{"formula": "Ti5Ge", "sg": "Cmmm", "xc": "DFT-r2SCAN", "lowest zone-center optical phonon frequency (negative if imaginary) [cm-1]": 152.1}
{"formula": "Co1 Ge1 Ir1 Mn1", "sg": "#216", "xc": "PET-OMat-S (machine-learned potential)", "lowest zone-center optical phonon frequency (negative if imaginary) [cm-1]": 165.7}
{"formula": "CaCu4P2", "sg": "R-3m", "xc": "DFT-HSE06", "lowest zone-center optical phonon frequency (negative if imaginary) [cm-1]": 84.97}
{"formula": "La1 Na1 Pb1 Se1 Te2", "sg": "#63", "xc": "PET-OMAD-S (machine-learned potential)", "lowest zone-center optical phonon frequency (negative if imaginary) [cm-1]": -25.60}
{"formula": "C3IN", "sg": "P21/m", "case": "on the lattice of C3BrN", "xc": "HSE06+D3", "lowest zone-center optical phonon frequency (negative if imaginary) [cm-1]": 32.32}
{"formula": "Ca4 O5 Zn1", "sg": "#79", "case": "+5.4% shear strain between [001] and [110]", "xc": "DFT-HSE06", "lowest zone-center optical phonon frequency (negative if imaginary) [cm-1]": 96.03}
{"formula": "ZrSn2S2Se4", "sg": "P3m1", "case": "+2.4% uniaxial strain along [0001], other dimensions held", "xc": "HSE06+D3(BJ)", "lowest zone-center optical phonon frequency (negative if imaginary) [cm-1]": 21.54}
{"formula": "delafossite copper aluminum oxide", "sg": "#166", "case": "-0.8% uniaxial strain along [11-20]", "xc": "DFT-PBEsol", "lowest zone-center optical phonon frequency (negative if imaginary) [cm-1]": 153.7, "average ε∞": 5.761, "polarization-averaged long-wavelength refractive index": 2.400, "expt.": "unstrained CuAlO2 (R-3m): electronic permittivity 5.1 (single crystal, in the basal plane, fit to refractive-index dispersion from interference fringes)"}